First-principles data

| Formula | Symmetry | System | Theory | Volume [Å³ per atom] | experiment |
|---|---|---|---|---|---|
| NaCl-type ScS | - | - | r2SCAN | 18 | volume = 17.23 Å³/atom (diffraction) |
| Mg4Hf4V3N11 | C2/m | - | r2SCAN | 10 | - |
| Fe3MoO6 | P-1 | - | r²SCAN+U | 11 | - |
| AgRuO3 | R-3 | - | r2SCAN | 13 | - |
| Y2CoTi2N5 | C2/m | - | r2SCAN | 11 | - |
| B1 BaSe | - | - | r²SCAN+rVV10 | 36 | volume = 35.94 Å³/atom (diffraction) |
| Mg2ZrSe4 | Cmmm | - | r²SCAN+rVV10 | 23 | - |
| Ba3Ru2P4 | I4/mmm | - | r2SCAN | 28 | - |
| CaI2 | Pbcn | - | r2SCAN | 42 | - |
| Ti2Se5 | P-1 | - | r²SCAN+rVV10 | 22 | - |
| pyrochlore Ca2Sb2O7 | - | - | r2SCAN | 13 | volume = 12.27 Å³/atom (diffraction) |
| GdIrO3 | Pnma | - | r2SCAN | 12 | - |
| Au6AlSi | P2/c | - | r2SCAN | 18 | - |
| Ag3InHfO5 | P31m | - | r2SCAN | 15 | - |
| Bi2IrO5 | C2/c | - | r2SCAN | 14 | - |
| InTaO2 | P21/c | - | r2SCAN | 16 | - |
| Cu2FeGa3O7 | R3m | - | r²SCAN+U+rVV10 | 11 | - |
| CuAl3O6 | Pna21 | - | r2SCAN | 9 | - |
| NiCu3 | R-3m | - | r2SCAN | 11 | - |
| MnFe4N5 | R3m | - | r2SCAN | 11 | - |
| NaSmUO5 | P-1 | - | r2SCAN | 15 | - |
| Sr3La2Sb4 | Pc | - | HSE06 | 35 | - |
| SiAs2Se5 | P2_1/m | - | r²SCAN+rVV10 | 26 | - |
| SiSb4 | P2_1/m | - | r²SCAN+rVV10 | 29 | - |
| La12V6Sn | R-3 | - | r2SCAN | 30 | - |
| Cu3ZnO4 | P-1 | - | r2SCAN | 11 | - |
| Sr8CoBi3N3 | P4/mmm | - | r²SCAN+rVV10 | 27 | - |
| NaInI4 | P2_12_12_1 | - | r²SCAN+rVV10 | 40 | NaInI4 (P21/c): volume = 42.34 Å³/atom (diffraction) |
| CaZn2CoTe4 | P3m1 | - | r2SCAN | 27 | - |
| Cu4VO4 | Pban | - | r²SCAN+U | 11 | - |
| NiIrCl5 | Fddd | - | r²SCAN+U+rVV10 | 21 | - |
| NiPt | Fm-3m | no spin | r2SCAN | 15 | - |